Simulation summary

Within r²SCAN, α-strontium metasilicate (11-1) is found to have a specific surface energy of 0.84 J/m2. Within GGA-PBEsol, Ta8Pt2C7 (01-16) (P-3m1) is found to have a work function of 3.91 eV. Within r²SCAN, Hf2TaW3 (01-15) (R-3m) is found to have a work function of 4.01 eV. Lu3Ru2In (010) (Cmcm) was studied in r2SCAN+rVV10, where its work function equals 4.11 eV. BaSc2S4 (Pnma) was studied in r²SCAN, where its formation energy from the elements equals -2.32 eV/atom. Within r²SCAN, Hf3Cd4B4 (P-3m1) is found to have a net spin moment of 0.00 μ_B/atom. Within HSE, Rb2LiGdH6 (Fm-3m) is found to have a calculated smallest valence-to-conduction band separation at the same k-point of 3.81 eV. K2Ti2O5 (C2/m) was studied in HSE, where its volume equals 15.7 A^3/atom. Within r²SCAN, GdBi15O16(SO3)8 (P1) is found to have a formation energy from the elements of -1.44 eV/atom. Mn13Si2I24 (0001) (P-3) was studied in r2SCAN+U+rVV10, where its specific surface energy equals 0.11 J/m2. The (10-11) surface of Ni6GeP2 (P-62c) (no spin) was studied in LDA, where its specific surface energy equals 1.57 J/m2. BaAg2SnS4 (I222) was studied in HSE, where its calculated bandgap energy equals 1.32 eV. Experiment gives it a band gap of 1.77 eV (powder, UV-Vis-NIR diffuse reflectance). Within r²SCAN, BaLaAlTiO6 (P4mm) is found to have a formation energy from the elements of -3.48 eV/atom. Ga4Ge3O12 (P2/m) was studied in HSE, where its formation energy from the elements equals -1.82 eV/atom. Within HSE, Al2SnSi2O8 (P-3) is found to have a calculated bandgap energy of 4.97 eV. Within r2SCAN+rVV10, CdAl (P4/nmm) is found to have a volume of 18.6 A^3/atom. SrMgHf2S6 (C2/m) was studied in r²SCAN, where its elastic shear modulus equals 28 GPa and its Young's modulus equals 69 GPa. Within r2SCAN+rVV10, SbAsS3 (001) (Pnma) is found to have a specific surface energy of 0.19 J/m2. CsWMoO6F (P1) was studied in r2SCAN+rVV10, where its bulk modulus K equals 47 GPa. Within HSE, germanium(IV) nitride (R3c) is found to have a calculated smallest valence-to-conduction band separation at the same k-point of 3.57 eV. Within band alignment in G0W0 (on r2SCAN's bands), the (001) surface of Ti3Ta2WO14 (P21/m) is found to have an ionization energy (G0W0) of 9.71 eV and a G0W0 electron affinity of 6.99 eV. Within r²SCAN, Ti2OsO6 (P4_2/mnm) is found to have a net spin moment of 0.00 μ_B/atom. Within HSE06+D3, Cu2ClF3 (Cmc2_1) is found to have a net spin moment of 0.00 μ_B/atom. Within r²SCAN, ErGa (Cmcm) is found to have a bulk modulus K of 77 GPa. CsTaWN4 (P6_3) was studied in r2SCAN+rVV10, where its theoretical density equals 6.27 g/cm³, its ΔE vs. competing phases equals 28 meV per atom and its cohesive energy equals 6.12 eV/atom. Within r²SCAN, a neutral missing In atom (v_In) in In2Nb4N3 (R-3m) is found to have a change in net magnetic moment per vacancy of 0.00 μ_B. Within r²SCAN, Cu4ZnAl (Amm2) is found to have a theoretical density of 7.87 g/cm³, a ΔE vs. competing phases of 18 meV per atom, a cohesive energy of 3.59 eV/atom and a total DOS at the Fermi energy of 0.28 per eV per atom. Al3VO6 (Pna2_1) was studied in r²SCAN, where its bulk modulus K equals 199 GPa. Fe14AlSi (P4/mmm) was studied in r²SCAN, where its theoretical density equals 7.41 g/cm³, its ΔE vs. competing phases equals 11 meV per atom, its cohesive energy equals 4.70 eV/atom and its total DOS at the Fermi energy equals 0.53 per eV per atom. boron monoarsenide (R3m) was studied in r2SCAN+rVV10, where its theoretical density equals 5.24 g/cm³, its ΔE vs. competing phases equals 12 meV per atom and its cohesive energy equals 4.79 eV/atom. As measured, BAs (zincblende, F-43m) has a density of 5.22 g/cm³ (300 K). The (0001) surface of Ni3Ga2Ge (P6/mmm) (slab: large) was studied in r²SCAN, where its ΔE_H* (r2SCAN) equals -0.64 eV, its ΔE_Cl* (r2SCAN) equals -1.24 eV and its difference in adsorption energies (H minus Cl) at the r²SCAN level equals 0.61 eV. Within r²SCAN, ordered Sc0.25Al0.75N (11-1) (Cm) is found to have a specific surface energy of 1.91 J/m2.